Computed values

DFT-LDA predicts that the Nb2CO(11-20) surface (P-6m2) (6.0-Å-thick slab) has a D(E) averaged from about 0.2 eV below to about 0.2 eV above EF of 0.719 states/eV per atom.
HSE06 hybrid DFT gives a vanadium substitutional on zirconium in ordered Zr0.5Ti0.5O2 (P2/c) (1 out of 6) (remark: doubtful) a theoretical largest Eg near the Fermi energy of 3.160 eV. Experiment gives undoped Zr0.5Ti0.5O2 (alloy, Pbcn) a band gap of 3.65 eV (diffuse reflectance at room temperature).
rev-vdW-DF2 gives a 2D slab of FeCl3 (iron chloride) (P312) (1 monolayer) a maximum site-projected spin moment of 3.829 μB.
GGA-PBE predicts that a neutral missing gallium atom (VGa) in ordered In0.75Ga0.25As (P-43m) (32 atoms per supercell) has an average displacement of first-nearest-neighbor atoms away from the defect site of -0.258 Å and a max. displacement of host atoms of 0.258 Å.
rev-vdW-DF2 predicts that a 2D slab of MoSeTe (Pm) (1 monolayer) (remark: doubtful) has a VBM depth below vacuum of 5.0 eV.
r2SCAN+SOC predicts that AuCu3-type LaPb3 has a D(E) averaged from about 0.4 eV below to about 0.4 eV above EF of 0.522 states/eV per atom.
GGA-PBE predicts that a carbon substitutional on nitrogen (CN) (next to 3 Hf and 3 Zr) in ordered Hf0.5Zr0.5N (C2/m) (doped with 6.25% carbon) has a D(E) averaged from about 0.4 eV below to about 0.4 eV above EF of 0.315 states/eV per atom.
PBE+D3(BJ) gives 2H-MoSe2 a cell length a of 3.278 Å and a c of 12.72 Å. In the lab, it shows a = 3.287, c = 12.925 Å (drysdallite).